At the MACE-MPA-0 (machine-learned potential) level, Mg2HfSiO6 (Cc) shows a lowest q = 0 optical phonon frequency ν_opt (minus sign if imaginary) of 110.6 cm-1.
At the r²SCAN level, GaAlO3 (Pm-3m) shows a lowest q = 0 optical phonon frequency ν_opt (minus sign if imaginary) of -354.9 cm-1.
According to GGA-PBE, RbO3Cl (R3m) has a lowest q = 0 optical phonon frequency ν_opt (minus sign if imaginary) of 71.60 cm-1, an average ε_∞ of 2.297, a directionally averaged long-wavelength refractive index of 1.516 and a Δn (n_e − n_o) of -0.119. In experiments on it, the refractive index is 1.572 (powder, at 589 nm, in the basal plane, grain immersion in white light).
According to LDA, Sc2InN3 (P-3m1) (+3% biaxial strain in the (0001) plane) has a lowest q = 0 optical phonon frequency ν_opt (minus sign if imaginary) of 114.5 cm-1 and an average ε_∞ of 9.712.
According to LDA, MgZn2S3 (Imm2) has a lowest q = 0 optical phonon frequency ν_opt (minus sign if imaginary) of 85.63 cm-1, an average ε_∞ of 5.383 and a directionally averaged long-wavelength refractive index of 2.320.
According to PET-OMat-S (machine-learned potential), wurtzite cadmium(II) selenide (P63mc) (+1% uniaxial strain along [0001]) has a lowest q = 0 optical phonon frequency ν_opt (minus sign if imaginary) of 37.62 cm-1.
At the GGA-PBEsol level, zinc-blende indium mononitride (-3% biaxial strain in the (001) plane) shows a lowest q = 0 optical phonon frequency ν_opt (minus sign if imaginary) of 458.4 cm-1.
According to MACE-MPA-0+D3(BJ) (machine-learned potential), ordered GaTe0.5Se0.5 (R3m) (-1.5% biaxial strain in the (0001) plane) has a lowest q = 0 optical phonon frequency ν_opt (minus sign if imaginary) of 51.82 cm-1.
At the GGA-PBEsol level, Li6PBi (P-6m2) (-0.75% biaxial strain in the (0001) plane) shows a lowest q = 0 optical phonon frequency ν_opt (minus sign if imaginary) of 82.59 cm-1.
At the PET-OMat-S (machine-learned potential) level, SnGeSTe (R3m) shows a lowest q = 0 optical phonon frequency ν_opt (minus sign if imaginary) of 53.33 cm-1.
At the optB88-vdW level, ordered AlTe0.5Se0.5 (R3m) shows a lowest q = 0 optical phonon frequency ν_opt (minus sign if imaginary) of 61.40 cm-1.
At the MACE-MPA-0 (machine-learned potential) level, PbZn3S4 (R3m) shows a lowest q = 0 optical phonon frequency ν_opt (minus sign if imaginary) of 13.74 cm-1.
According to GGA-PBEsol, KClF4 (potassium tetrafluorochlorate(III)) (I4/mcm) (on the lattice of KBrF4) has a lowest q = 0 optical phonon frequency ν_opt (minus sign if imaginary) of 57.24 cm-1.
According to MACE-MPA-0 (machine-learned potential), TiPt2CoSi4 (Pm) has a lowest q = 0 optical phonon frequency ν_opt (minus sign if imaginary) of 75.32 cm-1.
According to GGA-PBE, cubic rubidium triiodoplumbate has a lowest q = 0 optical phonon frequency ν_opt (minus sign if imaginary) of -29.96 cm-1 and a Δn (n_e − n_o) of 0.000.
At the SevenNet-l3i5 (machine-learned potential) level, Cd2Zn3Se2Te3 (Cm) shows a lowest q = 0 optical phonon frequency ν_opt (minus sign if imaginary) of 35.30 cm-1.
At the PET-OMat-S (machine-learned potential) level, ScGaAl2N4 (Pm) shows a lowest q = 0 optical phonon frequency ν_opt (minus sign if imaginary) of 147.3 cm-1.
At the PET-OMAD-S (machine-learned potential) level, AgCuAl4 (P4/mmm) shows a lowest q = 0 optical phonon frequency ν_opt (minus sign if imaginary) of 65.23 cm-1.
According to revPBE, WTiO4 (Cmmm) has a lowest q = 0 optical phonon frequency ν_opt (minus sign if imaginary) of 145.1 cm-1.
According to GGA-PBE, an ultrathin sheet of InS (indium(II) sulfide) (-1.5% uniaxial strain in its plane, at right angles to a shortest lattice vector) has a lowest q = 0 optical phonon frequency ν_opt (minus sign if imaginary) of 43.37 cm-1.
According to PET-OMat-S (machine-learned potential), PdCoGeSi (Pmn21) has a lowest q = 0 optical phonon frequency ν_opt (minus sign if imaginary) of 97.74 cm-1.
At the GGA-PBE level, NiAl (R-3m) (-0.8% biaxial strain in the (0001) plane) shows a lowest q = 0 optical phonon frequency ν_opt (minus sign if imaginary) of 191.6 cm-1.
According to PET-OMat-S (machine-learned potential), ScNbCo2Sn2 (R3m) has a lowest q = 0 optical phonon frequency ν_opt (minus sign if imaginary) of 106.2 cm-1.
According to SevenNet-0 (machine-learned potential), PbTi2SnO6 (P4/mmm) has a lowest q = 0 optical phonon frequency ν_opt (minus sign if imaginary) of -201.0 cm-1.